First-principles data

formula & space group & case & theory & volume [Å³ per atom] & measured \\
\hline
CIN & R3m & - & rVV10 & 24.8 & - \\
B₄As₃N & P4̄3m & - & SCAN+rVV10 & 11.4 & - \\
Ta5Al & Cmmm & - & MACE-MPA-0 (machine-learned potential) & 17.7 & - \\
ZnPd₂In & P6₃/mmc & - & LDA & 16.4 & - \\
VSSe & Cm & nonmagnetic calculation & rev-vdW-DF2 & 18.1 & - \\
antiperovskite Ba₃SnO & - & - & SevenNet-0 (machine-learned potential) & 33.7 & volume = 32.34 Å³/atom (diffraction) \\
In₃BAl₂Sb₆ & Pmm2 & - & r2SCAN & 30.1 & - \\
ZrTiTa₁₂W₂ & Fm3̄ & uniaxially strained by +2% along [110] & r2SCAN & 18.4 & - \\
Pd2TeSeS2 & P1 & -1% biaxial strain in the (001) plane & PBEsol & 21.1 & - \\
RbKBa₂P₂ & P4̄m2 & - & HSE06 & 38.1 & - \\
LaRu2Si & Cmcm & at 4 GPa & PET-MAD-S 1.6 (machine-learned potential) & 18.5 & - \\
CuBa₂Fe₂N₃ & C2/c & - & HSE06 & 17.6 & - \\